DFT results

Task: estimate the r²SCAN result for the (130) face of thallium dysprosium sulfide TlDy6S4 (space group Cmcm, #63) (remark: on (130), next to Dy).
Answer: r2SCAN NH3* dissociation barrier 0.62 eV, E_ads(dissociated NH3, adjacent fragments, r2SCAN) -2.30 eV and transition-state energy ETS for dissociative adsorption of NH3 (r²SCAN) -0.4 eV

Task: estimate the r2SCAN+rVV10 result for OsSbTe (space group P21/c) (elements: metals).
Answer: formation energy of the most stable exchange antisite pair 0.08 eV

Q: What does r2SCAN+rVV10 give for GdRuO4 (space group C2/c)?
A: The largest atomic magnetic moment is 6.84 Bohr magnetons, the magnetization is 0.00 T and the FM stabilisation energy against the most favourable competing order is -26 meV per magnetic atom.

Task: estimate the r²SCAN result for a (001)-oriented Bi7Al8Mo(BO3)16 surface (space group C2, #5).
Answer: specific surface energy 0.9 J/m²

Task: estimate the the study of doping limits (r2SCAN+rVV10, against HSE06's band edges) result for chalcopyrite MgSiP2 (space group I-42d).
Answer: p-type doping limit relative to the valence band maximum 0.30 eV and n-type doping limit (E_CBM − EF) -0.46 eV

Q: What does PBE0 give for CaCrO4·H2O (space group Pbca, #61)?
A: The net magnetic moment μ is 0.0 Bohr magnetons per atom.

Q: What does the study of doping limits (r2SCAN, against HSE06's band edges) give for IrSiTe (space group Pbca, #61)?
A: The n-type doping limit (E_CBM − EF) is -0.95 eV and the p-type doping limit relative to the valence band maximum is 0.03 eV.

Task: estimate the HSE result for calcium metagermanate (space group P-1, #2).
Answer: enthalpy of formation -2.4 eV atom⁻¹
When CaGeO3 (P-1) is measured, the formation enthalpy is -1280 kJ/mol, or -2.66 eV/atom (298 K, thermochemical tables).

Q: What does r2SCAN, harmonic give for Ti2ZnN MAX phase?
A: The r2SCAN wavenumber of the lowest Γ-point optical phonon (negative when imaginary) is 85 cm-1, the max. phonon frequency at q = 0 (r2SCAN, without NAC) is 612 cm-1, the lowest r2SCAN phonon frequency at zone-boundary points q = G/2 (negative if imaginary) is 49 cm-1, the largest-magnitude imaginary frequency in the r2SCAN phonon spectrum (shown as negative, 0 if none) is 0 cm-1, the max. phonon freq. (r2SCAN) is 624 cm-1 and the average phonon frequency ⟨ω⟩ calculated with r2SCAN is 306 cm-1.

Task: estimate the r²SCAN result for the (112) surface of Sm3Pd7Ga4 (space group C2/m).
Answer: adsorption energy of the undissociated CH4 molecule with the r²SCAN meta-GGA -0.29 eV

Task: estimate the r²SCAN result for a (110)-oriented L21 Ru2NbAl surface.
Answer: adsorption energy of the undissociated CH4 molecule with the r²SCAN meta-GGA -0.22 eV

Q: What does r2SCAN+rVV10 give for intermetallic Ba2Bi3 (space group Immm, #71)?
A: The shear modulus is 18 GPa and the Young's modulus of elasticity is 47 GPa.